Computed values

Mg2ScSn (P4/mmm), at 6 GPa / HSE06 hybrid DFT / V/N 19.9 Å³ per atom
Hf<sub>2</sub>N<sub>2</sub>Te (Immm, No. 71) / MACE-MPA-0+D3(BJ) (machine-learned potential) / V/N 18.3 Å³ per atom
η-Ti<sub>3</sub>N<sub>2</sub>, pressure: 10 GPa / HSE06 hybrid DFT / V/N 10.5 Å³ per atom
Au<sub>2</sub>HfCa (P4/mmm, No. 123) / r²SCAN+rVV10 / V/N 21.3 Å³ per atom
dolomite-type MgSrC<sub>2</sub>O<sub>6</sub>, (0001)-plane biaxial strain: +1% / r2SCAN meta-GGA / V/N 11.6 Å³ per atom
CdCaBr<sub>2</sub> (R-3m, No. 166) / PET-OMat-S (machine-learned potential) (remark: doubtful: it relaxed to a cell whose proportions differ from the given one's by over 8%) / V/N 47.1 Å³ per atom
Cd<sub>3</sub>STe<sub>2</sub> (P3m1, No. 156) / DFT (PBEsol) / V/N 30.8 Å³ per atom
Al<sub>4</sub>InRh<sub>5</sub> (P4/mmm, No. 123) / r2SCAN meta-GGA / V/N 13.9 Å³ per atom
HgPb3Sn2Te6 (C2/m) / r2SCAN meta-GGA / V/N 32.9 Å³ per atom
half-Heusler BiPdEr / r2SCAN meta-GGA / V/N 24.8 Å³ per atom
AuSr<sub>2</sub>As (Fm-3m, No. 225) / TM / V/N 26.9 Å³ per atom
Al6As5N (P31m) / r2SCAN meta-GGA / V/N 20.1 Å³ per atom
thallium fluoride (TlF) (P4/nmm, No. 129), pressure: 1 GPa / r²SCAN+rVV10 / V/N 19.6 Å³ per atom [lab value: TlF (P4/nmm) at ambient pressure: volume = 21.91 Å³/atom (diffraction)]
Cu<sub>3</sub>FeC<sub>6</sub>N<sub>6</sub> (P-31m, No. 162) / r2SCAN meta-GGA / V/N 16.0 Å³ per atom
ScInAl2N4 (R3m), +1% biaxial strain in the (0001) plane / PET-OMat-S (machine-learned potential) / V/N 10.5 Å³ per atom
LiNa<sub>3</sub>Cs<sub>2</sub>SbAs (Pm, No. 6) / DFT (PBEsol) / V/N 33.9 Å³ per atom
MgCdSi2Sb4 (I-4) / r2SCAN meta-GGA / V/N 30.3 Å³ per atom
AlBP<sub>2</sub> (R3m, No. 160), pressure: 4.5 GPa / PBEsol+D3(BJ) / V/N 14.9 Å³ per atom
hexagonal iron germanide / HISS / V/N 15.8 Å³ per atom [lab value: FeGe (P213): volume = 12.89 Å³/atom (diffraction)]
cubic antiperovskite PbSr<sub>3</sub>O, (110)-plane biaxial strain: -1% / r2SCAN meta-GGA / V/N 27.2 Å³ per atom [lab value: unstrained PbSr3O (Pm-3m): volume = 27.32 Å³/atom (diffraction)]
MgPtSn (F-43m) / MS1 / V/N 20.6 Å³ per atom
BaMgS2O8 (R-3), +2.4% biaxial strain in the (10-10) plane / SevenNet-0+D3(BJ) (machine-learned potential) / V/N 13.2 Å³ per atom
Na<sub>2</sub>BrCl (P4/mmm, No. 123), 1/1 SL / PET-OMAD-S+D3(BJ) (machine-learned potential) / V/N 22.8 Å³ per atom
CuAu-ordered copper aluminum disulfide / r2SCAN meta-GGA / V/N 18.3 Å³ per atom [lab value: CuAlS2 (I-42d): volume = 18.57 Å³/atom (diffraction)]